Simulation summary

DD-r2SCANH with spin-orbit coupling run on Br1 H4 I3 Sr4 (Pmm2) finished: lowest direct band-to-band transition energy minus band gap in DD-r2SCANH = 0.02 eV
DFT (r2SCAN) run on potassium nickel lead sulfide (KNi₃PbS₂) (R3̄m) finished: formation enthalpy = -0.51 eV per atom
DFT (r2SCAN) run on alpha-Rb₂CO₃ (P6₃/mmc) finished: total magnetic moment per atom = 0.00 μB per atom
Boltzmann equation in PET-MAD, on a structure that the potential relaxed and DFT didn't run on thallium lanthanum copper sulfide (Tl₃LaCu₂S₄) (C2/m), temperature: 300 finished: directionally averaged lattice contribution to the thermal conductivity at 300 K (MLFF + BTE) = 0.43 W m-1 K-1, BTE-calculated κ_latt in the direction of easiest heat flow at 300 K (ML interatomic potential) = 0.66 W m-1 K-1, smallest principal value of the MLIP-based BTE lattice thermal conductivity tensor at 300 K = 0.29 W m-1 K-1, max/min LTC anisotropy at 300 K (MLIP-BTE) = 2.29, orientation-averaged phonon thermal conductivity at 300 K excluding phonon-isotope scattering (BTE with MLIP force constants) = 0.43 W m-1 K-1, mean relative phonon linewidth at 300 K (BTE, machine-learning potential) = 7.5 %
DFT (r2SCAN) run on strontium tin sulfide (Sr₄SnS₅) (Imm2) finished: electron effective mass = 0.33 m_0
DFT (r2SCAN) run on intermetallic Zr₂V₃Os (R3̄m) finished: density = 8.81 g/cm^3, energy above the convex hull of competing phases = -56 meV/atom, atomisation energy per atom = 5.93 eV per atom, DOS at the Fermi level = 0.92 per eV per atom
DFT (r2SCAN) run on sodium copper oxide (NaCuO₂) (C2/m) finished: total magnetic moment per atom = 0.00 μB per atom
hybrid DFT (HSE06) run on Al1 In1 S4 Si1 (Fdd2) finished: calculated VBM–CBM gap = 2.72 eV
DD-RSH-CAM with spin-orbit coupling run on As1 Sb1 (P6₃mc) finished: calculated VBM–CBM gap = 1.17 eV; vs measured: As1 Sb1 (R3m): band gap = 0 eV (metallic, no gap)
r2SCAN+rVV10 run on intermetallic Na₂LiAg₃Bi₂ (P6/mmm) finished: density = 5.02 g/cm^3, energy above the convex hull of competing phases = 275 meV/atom, atomisation energy per atom = 2.33 eV per atom, DOS at the Fermi level = 0.15 per eV per atom
r2SCAN+rVV10 run on Mg7HgTa4O18 (P3) finished: density = 6.92 g/cm^3, energy above the convex hull of competing phases = 26 meV/atom, atomisation energy per atom = 6.21 eV per atom
DFT-PBEsol run on BaHoCo2O6 (R3) finished: density = 7.82 g/cm^3, DOS at the Fermi level = 0.92 per eV per atom
DFT (r2SCAN) run on RuOs2Ir (P-6m2) finished: density = 20.09 g/cm^3, energy above the convex hull of competing phases = 23 meV/atom, atomisation energy per atom = 7.37 eV per atom, DOS at the Fermi level = 0.67 per eV per atom
DFT (r2SCAN) run on Ge1 S3 Sn3 Te1 (Pmn2₁) finished: density = 5.07 g/cm^3, energy above the convex hull of competing phases = 26 meV/atom, atomisation energy per atom = 3.46 eV per atom
DFT (r2SCAN) run on BiGaO3 (Cm) finished: static ε_r = 35.7
anisotropic Eliashberg theory in r2SCAN run on iridium arsenide (Ir₂As) (Fm3̄m) finished: anisotropic Migdal–Eliashberg critical temperature T_c calculated with r²SCAN = 0.0 K
r2SCAN+rVV10 run on ZnBe2I4Cl2 (Ibam) finished: electron effective mass = 1.18 m_0
DFT (r2SCAN) run on strontium gallium sulfide (Sr₂Ga₂S) (R3̄m) finished: V/N = 26.5 Å^3/atom
DFT (r2SCAN) run on intermetallic SrPt₃In₂ (P6/mmm) finished: V/N = 20.9 Å^3/atom
an independent-particle absorption spectrum (r2SCAN, shifted to HSE06's gap) run on lutetium yttrium sulfide (LuYS₃) (Cmcm) finished: electronic contribution to the relative permittivity at the independent-particle level = 6.52, zero-frequency birefringence at the independent-particle level = 0.088, static refractive index in the independent-particle approximation = 2.55, variation of the optical absorption onset with polarisation = 0.23 eV, calculated optical absorption edge minus bandgap = 1.10 eV
DFT (r2SCAN) run on lithium zirconium antimonide (LiZr₅Sb₃) (P6₃/mcm) finished: formation enthalpy = -0.66 eV per atom
DFT (r2SCAN) run on aluminum tin sulfide (Al₂SnS₄) (I422) finished: formation enthalpy = -0.99 eV per atom
r2SCAN+rVV10 run on PtCu7 (Fm-3m) finished: total magnetic moment per atom = 0.00 μB per atom
r2SCAN, from the optical spectrum run on Sr3CaTl2N2 (Amm2) finished: Drude plasma energy ħω_p = 2.65 eV
DFT (r2SCAN) run on intermetallic V₂WOs (Fm3̄m) finished: density = 14.19 g/cm^3, energy above the convex hull of competing phases = 20 meV/atom, atomisation energy per atom = 6.66 eV per atom, DOS at the Fermi level = 0.46 per eV per atom
r2SCAN+rVV10 run on rubidium sodium selenide (RbNaSe) (P4/nmm) finished: V/N = 30.4 Å^3/atom
DFT (r2SCAN) run on Ca2Pd2Cu (Immm) finished: density = 5.77 g/cm^3, energy above the convex hull of competing phases = -11 meV/atom, atomisation energy per atom = 3.83 eV per atom, DOS at the Fermi level = 0.31 per eV per atom
DFT-PBEsol run on strontium cobalt ruthenium arsenide (SrCoRuAs₂) (I4̄m2) finished: electrical resistivity at 300 K = 39.7 μΩ·cm
DFT-PBEsol run on lanthanum iron phosphide (LaFe₂P₂) (I4/mmm) finished: formation enthalpy = -1.08 eV per atom
Boltzmann equation in PET-MAD, on a structure that the potential relaxed and DFT didn't run on rhodium oxide (Rh₂O₃) (R3̄c), temperature: 300 finished: wave-like tunneling fraction of κ_L at 300 K from the Boltzmann transport equation with a machine learning potential = 0.0 %, fractional four-phonon scattering rate Γ_4/Γ_tot of heat-carrying phonons at 300 K from the Boltzmann transport equation (BTE) using an ML interatomic potential = 2 %, phonon mean free path at 50% cumulative lattice thermal conductivity at 300 K (BTE, machine-learning potential) = 173.6 nm
r2SCAN+D4 run on As8 O13 (R3̄m) finished: density = 3.99 g/cm^3, energy above the convex hull of competing phases = 28 meV/atom
r2SCAN+rVV10 run on yttrium iodide (YI) (R3̄m) finished: average interband ε_2 from 800 to 2500 nm = 3.1, ⟨σ_abs⟩/V over the 700–1350 nm band for a small sphere in H₂O = 4.7 μm² per μm³, ⟨σ_abs⟩/V over the 400–700 nm band for a small sphere in H₂O = 17.0 μm² per μm³